* Fe₇V₃O₁₆ (space group P1): r2SCAN+U bulk modulus 159 GPa
* SnVO₃F (space group Pmn2₁): r2SCAN+rVV10 density 5.71 g/cm³, energy above competing phases 34 meV/atom, cohesive energy 5.42 eV/atom
* NbNi₃Se₅ (space group P2₁/m): r2SCAN+rVV10 volume 18 Å³/atom
* Cs₂CuInCl₆ (311) surface (space group Fm3̄m): DFT-r2SCAN surface energy 0.2 J/m2
* K3TiMn2P3S (space group Cm), (010) surface: r2SCAN+rVV10 ionization energy 2.5 eV
* Lu₂Cr₆MoN₉ (space group R3̄): DFT-HSE06 volume 10 Å³/atom
* MgCoC (space group P3m1): DFT-r2SCAN formation energy 0.1 eV/atom
* Cu3AlP2 (space group R3m): r2SCAN+rVV10 volume 15 Å³/atom
* Pd₅Ag₂Si₃ (space group Cmc2₁), without spin polarization: DFT-r2SCAN formation energy -0.4 eV/atom
* MnPtO₃ (space group R3c): r2SCAN+U with spin-orbit coupling canting angle 0.45 °, weak moment per magnetic atom 0.048 μB
* P₂SI₄ (space group Fdd2): diffusion Monte Carlo on cohesion (with LDA's fixed nodes) cohesive energy by diffusion Monte Carlo 2.19 eV per atom
* NbPO5 (space group P42): DFT-r2SCAN volume 11 Å³/atom; vs measured: NbPO5 (P4/n): volume 11.97 Å³/atom (diffraction)
* RuGe₂ (space group C2/m): r2SCAN+DMFT at 600 K with a fixed double counting magnetic ions' share of the states at the poorer edge of the gap by DMFT, taken as 0 if there is no gap or a wide band sets it 0.00 %
* Ce2YPaO8 (space group I-4m2): DFT-r2SCAN bulk modulus 200 GPa
* Cu₂MoO₅ (space group I4₁/a): r2SCAN+U shear modulus 35 GPa, Young's modulus 95 GPa
* ferroelastic lead orthophosphate: r2SCANh net magnetic moment 0.0 μB/atom